DFT results

Li2O in Fm-3m by r2SCAN+rVV10 => crystallographic density Dx 2.08 g/cm^3, decomposition energy (negative if stable) -737 meV/atom, cohesive energy 4.03 eV per atom [experimental value: density = 2.013 g/cm³ (given as specific gravity), cohesive energy = 279.5 kcal/mol (antifluorite)]
tetragonal ScZr2Sb in P42/mmc, (212) facet by r2SCAN+rVV10 => E_vac − EF 3.47 eV
rhombohedral barium titanate by r2SCAN+rVV10 => atomic volume 12.8 Å³/atom [experimental value: volume = 12.84 Å³/atom (diffraction)]
monoclinic Ti12Sn3O30(NO2) in C2, (11-1) facet by r2SCAN meta-GGA => surface energy γ 1.02 J m-2
tetragonal Ba3Sc2O6 in I4/mmm, (001) facet by r2SCAN meta-GGA => ionization energy 4.01 eV
monoclinic Ti3GeO8 in P2/m by DD-r2SCANH with spin-orbit coupling => calculated band gap 3.46 eV
orthorhombic Dy2Pd4Ga3 in Cmce by r2SCAN meta-GGA => crystallographic density Dx 10.01 g/cm^3, decomposition energy (negative if stable) 1 meV/atom, electronic density of states at the Fermi level N(EF) 0.49 per eV per atom
triclinic Bi15Sc16TcO48 in P1 by r2SCAN meta-GGA => magnetization M 0.05 Bohr magnetons per atom
MgCd4O5 in P3m1 by DD-RSH-CAM with spin-orbit coupling => calculated DD-RSH-CAM minimum direct gap minus fundamental gap 0.00 eV
Pt3TlAs in P4mm by r2SCAN+rVV10 => magnetization M 0.00 Bohr magnetons per atom
Ti2VO4 in C2/m, neutral V vacancy by r2SCAN+U => change in net magnetic moment per vacancy -5 Bohr magnetons
orthorhombic Ho2S3 (holmium(III) sulfide) in Pnma by r2SCAN meta-GGA (remark: 4f moments left out) => magnetization M 0.00 Bohr magnetons per atom
monoclinic Cs2BH4 in P21/m by r2SCAN+rVV10 => bulk modulus B 5 GPa
rhombohedral K4Au7Ge2 in R-3m by r2SCAN meta-GGA => E_form -0.37 eV per atom
monoclinic Ti4NbTe8 in C2/m, (11-1) facet, slab: large by r2SCAN meta-GGA => ΔE_ads(OH) at the r²SCAN level -0.86 eV
orthorhombic YGaN2 in Pna21 by HSE06 hybrid DFT => Nv*K* (electrons, HSE06) 1, me* (HSE06, lightest direction) 0.33 m₀, me* (HSE06, heaviest direction) 0.38 m₀, minimum vertical separation between the two lowest conduction bands near the CBM (HSE06) 0.37 eV, assured electron complexity factor (HSE06) 1, assured electron density-of-states effective mass (HSE06) 0.35 m₀
trigonal NaMnCrF6 in P321 by r2SCAN+U => shear modulus 22 GPa, Young's modulus E 59 GPa
monoclinic HgCd5O6 in C2/m by r2SCAN meta-GGA => crystallographic density Dx 8.97 g/cm^3, decomposition energy (negative if stable) 39 meV/atom, cohesive energy 2.99 eV per atom
cubic ordered Cd0.25Zn0.75Se in P-43m, (331) facet by r2SCAN+rVV10 => surface energy γ 0.66 J m-2
tetragonal Ti8N5 in P-4m2 by r2SCAN+rVV10 => shear modulus 107 GPa, Young's modulus E 276 GPa
CuHg2AlS4 in I-4 by r2SCAN meta-GGA => magnetization M 0.00 Bohr magnetons per atom
orthorhombic K2CuAsSe4 in Fddd, neutral V_{Cu}, Cu-rich by r2SCAN meta-GGA => ΔEf 0.33 eV
orthorhombic CsI3 (cesium triiodide) in Pnma, (201) facet by r2SCAN+rVV10 => surface energy γ 0.21 J m-2
tetragonal Ti4O5 in I4/m by DFT (PBEsol) => atomic volume 9.8 Å³/atom
cubic YGe3 in Pm-3m by r2SCAN meta-GGA => shear modulus 29 GPa, Young's modulus E 78 GPa
BaCu4As2 in R-3m by r2SCAN meta-GGA => elongation of the crystal's equilibrium form 1.21, equilibrium crystal shape (ECS) flatness 1, largest {hkl} Wulff area fraction 33 %, surface energy weighted by Wulff facet area fractions 0.714 J m-2, formation energy of a 5-nanometer particle -0.297 eV per atom, Wulff shape sphericity Ψ 0.95
hexagonal Mn3N in P6322, face: (1 0 0) by optB86b-vdW => E_surf of the energetically most favourable (100) termination 2.23 J m-2
orthorhombic Na2FeCl4 in Pbam, ion: Na, by: vacancy, directions: 1 by r2SCAN+U+rVV10 (on a learned potential's structures, which DFT didn't relax again where its forces were small, with any size correction from that potential's own relaxations) => migration energy for vacancy-mediated Na diffusion along the most favorable pathway 0.21 eV
tetragonal ScTa2Al4 in I4/mmm by r2SCAN meta-GGA => crystallographic density Dx 6.92 g/cm^3, decomposition energy (negative if stable) 25 meV/atom, cohesive energy 5.29 eV per atom, electronic density of states at the Fermi level N(EF) 0.35 per eV per atom
tetragonal CuCd2GaTe4 in I-4, Na_{Cd} by a hydrogen-like model (on r2SCAN's band mass) (remark: a hydrogen-like estimate) => dopant acceptor ionization energy EA − EV 0.04 eV, ionisation energy of the defect's deepest level with respect to the closer band edge 0.04 eV
LiNbO3-type zinc metatitanate in R3c by HSE06 with spin-orbit coupling where it matters, over all directions => me* 2.51 m₀
trigonal Pt2Bi3Se in P-3m1 by r2SCAN+rVV10 => magnetization M 0.00 Bohr magnetons per atom